CeCdPO (R-3m) was studied in MACE-MPA-0 (machine-learned potential) (remark: without LO-TO splitting), where its highest phonon wavenumber at q = 0 (without LO–TO splitting) equals 360 cm-1.

Co4Pd4Pt5 (I4/m) was studied in SCAN+rVV10, where its electronic DOS in a window of about ±0.4 eV centered on the Fermi energy equals 0.759 states/eV per atom, its spin polarization near the Fermi level equals -25.42 % and its largest local spin magnetic moment μ_spin equals 2.191 Bohr magnetons.

Within DFT-LDA, Cu2CdSnSe4 (Pmm2) is found to have an electronic DOS in a window of about ±0.2 eV centered on the Fermi energy of 0.103 states/eV per atom.

MgMo5Te8 (F-43m) was studied in r2SCAN+SOC (remark: doubtful: the gap is so narrow that the bands may be inverted), where its electron effective mass m* equals 0.95 m_e.

Within DFT (PBEsol), La2BiAs (P4/mmm) (at p = 1.5 GPa) is found to have an electronic DOS in a window of about ±0.2 eV centered on the Fermi energy of 0.121 states/eV per atom.

Within HSE06+D3(BJ), TaCl3Br (C2/m) is found to have a theoretical minimum direct energy gap of 2.127 eV, a Voigt–Reuss–Hill shear modulus of 10.64 GPa, an aggregate Young's modulus Y (VRH) of 27.15 GPa and a ν (Hill average) of 0.277.

Within TASK, YbFCl (P4/nmm) (at 12 GPa) (remark: 4f levels left out) is found to have a theoretical bandgap of 7.24 eV.

Within RPA@PBEsol, Ni2CoGe (F-43m) (remark: doubtful: it includes the strain energy of another functional's geometry) is found to have a heat of formation of -0.09 eV/atom.

WMo2Te6 (C2/m) was studied in rVV10, where its heat of formation equals -0.01 eV/atom.

As measured, unstrained AuCl3 (P21/c) has a volume of 26.81 Å³/atom (diffraction). AuCl3 (P21/c) ((001)-plane biaxial strain: +2%) was studied in rev-vdW-DF2, where its volume equals 26.3 Å^3/atom.

Within DFT (r2SCAN), La4Ni4Ge2AsP (Imm2) is found to have a cell length a of 4.105 angstrom, a b-axis lattice constant of 16.80 angstrom, a lattice constant c of 7.141 angstrom, a crystal density of 7.023 g/cc, a mean nearest-neighbor separation of 2.604 angstrom and a minimum distance from P to its nearest neighbors of 2.293 angstrom.

Within DFT (r2SCAN), Ba3EuTi4O10 (I4/mmm) is found to have a theoretical bandgap of 0.00 eV.

Within WC, Ba3CaLa2N4 (Pm) (at p = 6 GPa) is found to have a theoretical bandgap of 0.00 eV.

Within PBEsol+DMFT, Co2AgGe4 (R-3m) is found to have a highest long-lived on-site d-electron moment in the paramagnetic (PM) phase of 0.091 Bohr magnetons, a maximum equal-time d-shell moment of 1.337 Bohr magnetons and a quasiparticle mass enhancement factor m*/mb of 1.175.

Ti4MoCu3 (P4/mmm) was studied in DFT-LDA, where its electronic DOS in a window of about ±0.2 eV centered on the Fermi energy equals 1.168 states/eV per atom, its spin polarization near the Fermi level equals 0.07 % and its largest local spin magnetic moment μ_spin equals 0.592 Bohr magnetons.

Within DFT (r2SCAN), Hg2Zn2S3Te (R3m) (+1% biaxial strain in the (11-20) plane) is found to have an out-of-plane strain ε⊥ for the (11-20) orientation of -1.027 %.

C28H14O6 (P21/c) (at p = 2 GPa) was studied in r2SCAN+D3(BJ), where its d_max from C to its first coordination shell equals 1.461 angstrom and its ΔV/V0 equals -9.614 %.

Within BEEF-vdW, Ba3BiAs4 (Immm) (remark: doubtful: it includes the strain energy of another functional's geometry) is found to have a heat of formation of -0.85 eV/atom.

Within rigid-ion Morse (force field), ZrGeO4 (Cmmm) is found to have a minimum optical phonon frequency ω_min at the Γ point (imaginary modes negative) of 137.5 cm-1.

Y3Ni3Mg2N2 (R-3m) was studied in hybrid DFT (HSE06) (remark: doubtful: it includes the strain energy of another functional's geometry), where its heat of formation equals -0.41 eV/atom.

Ba2Li6In (P-3m1) (uniaxial strain ∥ [0001]: +1.5%) was studied in DFT (r2SCAN) (remark: doubtful: the k-mesh, or the interpolation on it, may be too coarse), where its electronic DOS in a window of about ±0.2 eV centered on the Fermi energy equals 0.517 states/eV per atom.

Within MEAM (force field), CoCu (Amm2) is found to have a minimum optical phonon frequency ω_min at the Γ point (imaginary modes negative) of 110.2 cm-1.

Within HSE06+D3(BJ), C2H6Cd (P21/c) (at 4 GPa) is found to have a theoretical minimum direct energy gap of 5.052 eV.

NaAlS2 (P-3m1) was studied in DFT (PBEsol), where its Voigt–Reuss–Hill shear modulus equals 39.56 GPa, its aggregate Young's modulus Y (VRH) equals 98.24 GPa, its second-order elastic constant C11 equals 140.8 GPa, its second-order elastic constant C12 equals 43.68 GPa and its second-order elastic constant C13 equals 22.39 GPa.